Simulation summary

## SnO₂ (P4₂/mnm), cell parameters taken from TiO₂
GW (G0W0@LDA) results
theoretical smallest direct gap: 5.269 eV
experimental value: unstrained SnO2 (tetragonal, P42/mnm): band gap 3.6 eV

## PdTe₂, nanosheet
r²SCAN results
theoretical smallest direct gap: 1.479 eV

## SrO2 (I4/mmm)
LDA results
theoretical smallest direct gap: 2.697 eV

## W₂MoO₉ (Cmmm), under uniaxial strain of -1.2% in the [010] direction
HSE06@PBE results
theoretical smallest direct gap: 2.614 eV

## ordered Mg₀.₂₅Zn₀.₇₅O (P3m1), (112̄0) plane strained biaxially by +2.4%, remaining dimensions unchanged
optB88-vdW results
theoretical smallest direct gap: 1.235 eV
experimental value: Mg0.25Zn0.75O (alloy, wurtzite, P63mc): band gap 3.8 eV (film, 300 K, optical absorption)

## W2Mo2S7Se (Pm)
GFN1-xTB (tight binding) results
theoretical smallest direct gap: 1.496 eV

## Ga2ScInO6 (R3), -2% biaxial strain in the (0001) plane
HSE results
theoretical smallest direct gap: 4.770 eV

## Hf2ZrTiO8 (C2/m)
r²SCAN results
theoretical smallest direct gap: 2.877 eV

## TlAlF₄ (P4/mmm)
LDA results
theoretical smallest direct gap: 4.188 eV

## In2GaP3 (P3m1)
GLLB-SC results
theoretical smallest direct gap: 1.314 eV

## BiPS₄ (Cmcm)
PBE0@PBE results
theoretical smallest direct gap: 2.962 eV

## PbAl2HfO6 (Imm2), -2% biaxial strain in the (010) plane
SCAN results
theoretical smallest direct gap: 3.901 eV

## Sc5InN6 (P2/m), +1% uniaxial strain along [010]
PBEsol0 results
theoretical smallest direct gap: 2.184 eV

## Na4Au2SbAs (Amm2)
HSE06@PBE results
theoretical smallest direct gap: 0.735 eV

## RbLiTa₂O₆ (Fm3̄m), under an applied pressure of 2.5 GPa
GGA-PBEsol results
theoretical smallest direct gap: 2.205 eV

## wurtzite SnC
GW (G0W0@PBEsol) results
theoretical smallest direct gap: 1.301 eV